Q: What does HSE06@PBE give for Pb2HfGeN4 (Cm) (+1% uniaxial strain along [100])?
A: The theoretical smallest direct gap is 3.087 eV.

Task: estimate the WC result for Hf4Zr2NbN7 (C2/m).
Answer: density of states within about 0.4 eV of the Fermi level 0.331 states/eV per atom

Task: estimate the HSEsol result for a 2D sheet of In3ScBi2Sb2Te12 (+1.5% in-plane biaxial strain) (remark: doubtful).
Answer: electron affinity 5.12 eV

Q: What does optB88-vdW give for chalcopyrite-type LiPN2 (-0.5% isotropic strain within the (001) plane)?
A: The volume is 9.4 Å³/atom.
Experiment gives unstrained LiPN2 (I-42d) a volume of 9.31 Å³/atom (diffraction).

Task: estimate the MACE-MPA-0 (machine-learned potential) result for tetragonal NbHfPb2O6 (I4mm).
Answer: shear modulus (Hill average) 33.99 GPa, Young's modulus (Hill average) 92.53 GPa, elastic constant C11 179.6 GPa, elastic constant C12 106.1 GPa, elastic constant C13 77.89 GPa and elastic constant C33 137.4 GPa

Q: What does PBEsol give for tetragonal WGe2 (I4/mmm) (-0.5% isotropic strain within the (100) plane)?
A: The lowest optical phonon at the zone centre (negative if imaginary) is 172.0 cm⁻¹.

Task: estimate the PBE result for rhombohedral MoTiC2 (R-3m).
Answer: density of states within about 0.2 eV of the Fermi level 0.325 states/eV per atom and mean Fermi velocity 5.396 10⁵ m/s

Q: What does PBEsol give for hexagonal SnAl3 (P6_3/mmc)?
A: The volume is 19.0 Å³/atom.

Q: What does optB88-vdW give for orthorhombic SnZrPb2O6 (Pmm2) (+0.5% isotropic strain within the (001) plane) (remark: doubtful)?
A: The hole mass (harmonic mean over directions) is 0.712 m_e.

Task: estimate the LDA result for Ta3W2Cr3N4 (P4mm) (at 6 GPa).
Answer: density of states within about 0.4 eV of the Fermi level 0.380 states/eV per atom

Q: What does PBE give for monoclinic NiCoRu2Si8 (C2/m) (+2% (001) biaxial strain, out-of-plane dimension fixed)?
A: The density of states within about 0.4 eV of the Fermi level is 0.258 states/eV per atom, the energy relative to the unstrained cell is 12.54 meV/atom and the mean in-plane stress, positive in tension is 6.943 GPa.

Task: estimate the PBE result for tetragonal Sn3PbNi12 (P4/mmm).
Answer: magnetic moment 0.00 μB/atom